Calculated properties

Q: What does PET-MAD-S 1.6+D3(BJ) (machine-learned potential) give for Al3P2As (Imm2)?
A: The Voigt–Reuss–Hill shear modulus is 45.58 GPa, the E$_{Hill}$ is 114.3 GPa, the polycrystalline Poisson's ratio ν (Hill average) is 0.254, the empirical Vickers hardness estimate is 6.883 GPa, the longitudinal sound speed in the polycrystalline material is 6.939 km s⁻¹ and the transverse elastic wave velocity in the polycrystal is 3.983 km s⁻¹.

Task: estimate the LDA result for LuHg (Pm$\bar{3}$m) (using the LiHg cell parameters).
Answer: electronic density of states near the Fermi level (within about 0.2 eV) 0.925 states/eV per atom and average v$_{F}$ 4.420 10⁵ m/s

Task: estimate the PET-MAD-S 1.6 (machine-learned potential) result for B$_{6}$O (R$\bar{3}$m) (at p = 4 GPa).
Answer: Tr(κ$_{L}$)/3 at 300 K 152.5 W/m-K, lattice thermal conductivity perpendicular to the c axis at 300 K 166.5 W/m-K, c-axis component of the lattice thermal conductivity tensor at 300 K 124.5 W/m-K and Tr(κ$_{L}$)/3 at 300 K with zero isotopic mass variance 174.3 W/m-K

Task: estimate the HSE06 result for SrMgAl$_{2}$Ge$_{2}$ (P$\bar{3}$m1).
Answer: calculated VBM–CBM gap 0.00 eV

Q: What does HSE06 give for Cu$_{2}$MnZrS$_{4}$ (Fmm2)?
A: The calculated VBM–CBM gap is 2.44 eV.

Q: What does PBEsol give for Sn$_{2}$HfGeN$_{4}$ (Cm) (uniaxial strain ∥ [010]: +3%, transverse dimensions constant)?
A: The calculated direct gap E$_{g}$,dir is 1.663 eV.

Q: What does PBEsol give for Nb$_{4}$CuIn (I422)?
A: The electronic density of states near the Fermi level (within about 0.2 eV) is 0.852 states/eV per atom, the Voigt–Reuss–Hill shear modulus is 70.86 GPa, the E$_{Hill}$ is 186.8 GPa, the C11 is 247.1 GPa, the C12 is 143.7 GPa and the C13 is 123.0 GPa.

Q: What does HSE06 give for YTeF (R$\bar{3}$m)?
A: The heat of formation is -2.78 eV atom⁻¹.

Q: What does r2SCAN give for BaPd2 (P6/mmm)?
A: The mean atomic volume is 26.0 Å³/atom.

Q: What does LDA give for MgCu$_{2}$SiS$_{2}$Se$_{2}$ (Fmm2)?
A: The mean atomic volume is 19.5 Å³/atom.

Task: estimate the PBEsol result for ThCr2Si2-type SrCo$_{2}$Si$_{2}$ ((001) in-plane biaxial strain of +1%, no out-of-plane cell relaxation).
Answer: softest optical mode frequency at q = 0 (negative if unstable) 156.6 cm⁻¹

Task: estimate the rVV10 result for BSCl (P2$_{1}$/m).
Answer: mean atomic volume 18.6 Å³/atom

Q: What does PBEsol give for BiSb$_{3}$O$_{8}$ (C2)?
A: The transverse elastic wave velocity in the polycrystal is 2.855 km s⁻¹ and the Debye temperature (elastic) is 401.4 K.

Q: What does GW (G₀W₀@r2SCAN) give for CsAu2Cl2I (P21/m)?
A: The calculated direct gap E$_{g}$,dir is 2.256 eV.

Q: What does HSE12 give for Zr$_{2}$Sb$_{2}$S (I4/mmm)?
A: The calculated VBM–CBM gap is 0.00 eV.

Task: estimate the r2SCAN result for Mg2Y2Au2AgZn (P-4m2).
Answer: heat of formation -0.59 eV atom⁻¹

Q: What does r2SCAN+D3(BJ) give for Mg$_{2}$Al$_{2}$O$_{5}$ (Ima2)?
A: The mean atomic volume is 9.5 Å³/atom.

Q: What does PBEsol give for SrCuGe (P6$_{3}$/mmc) ((11$\bar{2}$0) in-plane biaxial strain of +1.6%, no out-of-plane cell relaxation)?
A: The calculated VBM–CBM gap is 0.00 eV.

Task: estimate the HSE06 result for SnSi$_{5}$ (C2/m).
Answer: bulk modulus 85 GPa

Q: What does LDA give for rock-salt GaN (Fm$\bar{3}$m) ((110) in-plane biaxial strain of +4.5%, no out-of-plane cell relaxation) (remark: without LO-TO splitting)?
A: The highest optical phonon frequency at Γ is 164 cm⁻¹.
Experimentally, unstrained GaN (F-43m) has a highest zone-centre phonon of 552 cm⁻¹.

Q: What does HSE06 give for orthorhombic ZnSiN$_{2}$ (Pna2$_{1}$)?
A: The calculated VBM–CBM gap is 4.86 eV.

Q: What does optB86b-vdW give for AuInSn (P4$_{2}$/mmc)?
A: The electronic density of states near the Fermi level (within about 0.2 eV) is 0.364 states/eV per atom.

Q: What does MACE-MPA-0 (machine-learned potential) give for NaFePb$_{2}$O$_{6}$ (R3)?
A: The mean atomic volume is 13.5 Å³/atom.

Task: estimate the PET-OMAD-S (machine-learned potential) result for In4P3Te (Pm-3m).
Answer: mean atomic volume 22.6 Å³/atom

Task: estimate the r2SCAN result for MgZnGa$_{4}$O$_{8}$ (F$\bar{4}$3m).
Answer: conduction-band effective mass 0.28 mₑ

Task: estimate the HSE06 result for CuCN$_{2}$ (Cmcm) (using the NiCN$_{2}$ cell parameters) (remark: doubtful: the cells may be in different spin or electronic states, so their differences needn't come from the stated change).
Answer: calculated VBM–CBM gap 0.00 eV

Task: estimate the r2SCAN result for MgZnO$_{2}$ (P$\bar{4}$m2) (biaxially strained by -4.5% in the (001) plane).
Answer: calculated VBM–CBM gap 2.18 eV
Experiment gives MgZnO2 (alloy, P63mc) a band gap of 4.5 eV (film).

Q: What does r2SCAN give for ZnMoO4 (I41/a) (at 4 GPa)?
A: The lattice constant a is 4.785 Å, the lattice parameter c is 11.19 Å, the volumetric mass density is 5.840 g/cc, the mean distance to the closest neighbouring atom is 1.827 Å, the minimum first-shell coordination distance d$_{min}$ of O is 1.787 Å and the largest O–ligand distance in the first coordination shell is 1.787 Å.
In the lab, ZnMoO4 (P-1) at ambient pressure shows a density of 4.34 g/cm³.

Task: estimate the optB86b-vdW result for Sn$_{2}$Ge$_{3}$SeTe$_{4}$ (R3m) (remark: doubtful: it includes the strain energy of another functional's geometry).
Answer: heat of formation -0.23 eV atom⁻¹

Q: What does SevenNet-0 (machine-learned potential) give for BaNbNO2 (P4mm)?
A: The mean atomic volume is 15.0 Å³/atom.

Q: What does HSE06 give for theta-Al2O3 (C2/m) (+2% biaxial strain in the (001) plane, other dimensions held)?
A: The calculated direct gap E$_{g}$,dir is 6.426 eV.
In the lab, unstrained Al2O3 (α, R-3c) shows a band gap of 8.8 eV (300 K).

Task: estimate the r2SCAN result for Ag$_{3}$AsSe$_{4}$ (P$\bar{4}$3m).
Answer: lattice constant a 5.935 Å, volumetric mass density 5.676 g/cc and mean distance to the closest neighbouring atom 2.484 Å